Compound	Symmetry	Case	Theory	Remark	Result	observed
C$_8$H$_6$Br$_2$N$_2$	Pca2$_1$, orthorhombic	-	DD-r2SCANH	-	calculated smallest direct gap 5.221 eV	-
As$_2$Ca$_2$O$_{10}$U	C2/m, monoclinic	-	HSE06 hybrid DFT	-	calculated smallest direct gap 4.117 eV	-
Al$_2$O$_6$Te	P$\bar{3}$1m, trigonal	(11$\bar{2}$0)-plane biaxial strain: +3%, cell clamped out of plane	HSE03	-	calculated smallest direct gap 2.767 eV	-
F$_8$Na$_3$Ta	C2/c, monoclinic	pressurized to 8 GPa	evGW0@PBEsol	-	calculated smallest direct gap 10.20 eV	-
chalcopyrite As$_2$MgSi	-	[100], [001] shear strain component = +2.25%	PBEsol+D3	-	calculated smallest direct gap 1.223 eV	unstrained As2MgSi (I-42d): band gap 1.83 eV
In$_2$O$_4$Pb	Fd$\bar{3}$m, cubic	-	HSE06 hybrid DFT	-	calculated smallest direct gap 3.301 eV; shear modulus (Hill average) 26.33 GPa; Young's modulus (Hill average) 74.05 GPa; elastic constant C11 165.6 GPa; elastic constant C12 114.9 GPa; elastic constant C44 27.00 GPa	-
ordered LaAl$_{0.5}$Ga$_{0.5}$O$_3$	R$\bar{3}$, rhombohedral	-	QSGW	-	calculated smallest direct gap 6.955 eV; median energy of the optical transitions 11.75 eV	-
AlBN$_2$	Pca2$_1$, orthorhombic	biaxial ε$_∥$ = +3%, (001) plane	HSE06@PBE	-	calculated smallest direct gap 5.486 eV	-
GeBiSbTe4	-	sheet, +2.4% biaxial strain in its plane	HSE06 hybrid DFT	-	calculated smallest direct gap 0.656 eV; energy relative to the unstrained cell 8.046 meV/atom; mean in-plane stress, positive in tension 2.352 N/m	-
KH2PO3S	Cm	+3% biaxial strain in the (001) plane	GW (G₀W₀@PBE)	-	calculated smallest direct gap 7.255 eV	-
Ag$_2$HgSSnTe$_3$	Cm, monoclinic	biaxial ε$_∥$ = -0.8%, (010) plane	evGW@r2SCAN	doubtful	calculated smallest direct gap 0.255 eV	-
α-PbO2-type O$_2$Sn	Pbcn, orthorhombic	+2.4% uniaxial deformation along [001], cell otherwise fixed	HSEsol	-	calculated smallest direct gap 2.760 eV; median energy of the optical transitions 10.43 eV	O2Sn (Pbcn): band gap 3.74 eV (film, optical transmission)
ordered ZrSe$_{0.75}$Te$_{1.25}$	-	sheet	r2SCAN meta-GGA	doubtful: the gap is so narrow that the bands may be crossed or inverted	calculated smallest direct gap 0.111 eV	-
Zn2SnSe4	I-4	-	HSE06 hybrid DFT	-	calculated smallest direct gap 1.767 eV	-
AlClS	P2$_1$/m, monoclinic	-	HSE06+D3(BJ)	-	calculated smallest direct gap 4.948 eV	-
HS$_2$V	R3m, rhombohedral	in the NbS$_2$H lattice	EV93	-	calculated smallest direct gap 1.129 eV	-
ordered Sn$_{0.5}$Ge$_{0.5}$Se$_{0.25}$Te$_{0.75}$	Pm, monoclinic	ε_[010] = -0.8%, uniaxial	r2SCAN0	-	calculated smallest direct gap 1.706 eV	-
α-O$_4$SnW	-	[001], [100] shear strain component = +1.5%	HSEsol	-	calculated smallest direct gap 2.185 eV	unstrained O4SnW (β, cubic, P213): band gap 2.6 eV
ordered Mg$_{0.25}$Zn$_{0.75}$S	R3m, rhombohedral	-	r2SCAN+D3(BJ)	-	calculated smallest direct gap 2.781 eV	Mg0.25Zn0.75S (alloy, P63mc): band gap 3.95 eV (film, 300 K, optical transmission)
Cd$_4$Mg$_3$S$_2$Se$_5$	R3m, rhombohedral	-	HSE06 hybrid DFT	-	calculated smallest direct gap 1.266 eV	-
LiNaO$_4$W	I$\bar{4}$, tetragonal	in the NaLiCrO$_4$ lattice	GW (G₀W₀@HSE06)	-	calculated smallest direct gap 8.378 eV	-
ordered Rb$_{0.5}$Na$_{0.5}$ScS$_2$	P$\bar{6}$m2, hexagonal	-	MS2	-	calculated smallest direct gap 2.937 eV	-
Pb3HgTe4	R-3m	-	HSE12	-	calculated smallest direct gap 1.200 eV	-
XeF4	I4/m	at 8 GPa	GLLB-SC	-	calculated smallest direct gap 4.911 eV	-